## W2ReSSe5 (space group Cm), +1.5% biaxial strain in the (001) plane
r2SCAN+D3(BJ) results
theoretical band gap: 0.00 eV

## Ta2Mn (space group No. 139)
HSEsol+SOC results
theoretical band gap: 0.00 eV

## CaYPt2Ga (space group No. 44)
HISS results
theoretical band gap: 0.00 eV

## GaAlB2As4 (space group No. 1)
TPSSh results
theoretical band gap: 1.08 eV

## PbCdSnS3 (space group No. 156)
N12-SX results
theoretical band gap: 0.92 eV

## Au2MgSiS3Se (space group No. 8)
GW (G0W0@HSE06) results
theoretical band gap: 2.35 eV

## Ir3Si2 (space group No. 164)
DFT-LDA results
theoretical band gap: 0.00 eV

## Y2Pt4InGa (space group P-3m1)
LDA (VWN) results
theoretical band gap: 0.00 eV

## Mg2InN (space group No. 166)
HSE06 hybrid DFT results
theoretical band gap: 0.00 eV

## Ba4Al6O12Te (space group I-43m)
r2SCAN meta-GGA results
theoretical band gap: 3.25 eV

## Sn3CdS4 (space group No. 215)
DFT (PBEsol) results
remark: doubtful: the gap is so narrow that the bands may be crossed or inverted
theoretical band gap: 0.03 eV

## POF (space group No. 4), +1.2% uniaxial strain along [001]
HSE06+D3 results
theoretical band gap: 5.37 eV

## BaEuAg2Cu2Ge4 (space group No. 21)
r2SCAN meta-GGA results
theoretical band gap: 0.00 eV

## ScCuAl4Ge2 (space group No. 166)
DFT (PBEsol) results
theoretical band gap: 0.00 eV

## InGa4N2As3 (space group Imm2)
DFT (PBEsol) results
theoretical band gap: 0.00 eV

## Ag2GeS3 (space group No. 36)
GW (G0W0@r2SCAN) results
theoretical band gap: 1.69 eV
experiment: optical gap = 2.04 eV (extrapolated as for an indirect gap, at an unstated temperature, by diffuse reflectance, on a polycrystalline sample)

## CaBi2O6 (space group No. 162), -1% biaxial strain in the (10-10) plane
MN15 results
theoretical band gap: 4.44 eV

## MgRh4Al3 (space group No. 65)
DFT (PBEsol) results
theoretical band gap: 0.00 eV

## alpha-PbO2-type germanium(IV) oxide, -3% biaxial strain in the (010) plane
MS-B86bl results
theoretical band gap: 2.50 eV
experiment: unstrained GeO2 (rutile, P42/mnm): band gap = 4.68 eV (10 K, optical absorption)

## K2SiAsP (space group No. 46), -2.4% uniaxial strain along [001], other dimensions held
DFT-LDA results
theoretical band gap: 0.96 eV

## C2Br3N (space group No. 14), at 1.5 GPa
HISS+SOC results
theoretical band gap: 5.04 eV

## In2Ga4PSb5 (space group Cm), on the lattice of In2Al4PSb5
HSE06 hybrid DFT results
theoretical band gap: 0.41 eV

## MgAuSb (space group No. 186)
r2SCAN meta-GGA results
theoretical band gap: 0.00 eV

## Ni2AuCuIn8 (space group P422), +2.25% shear strain between [001] and [110]
DFT-LDA results
theoretical band gap: 0.00 eV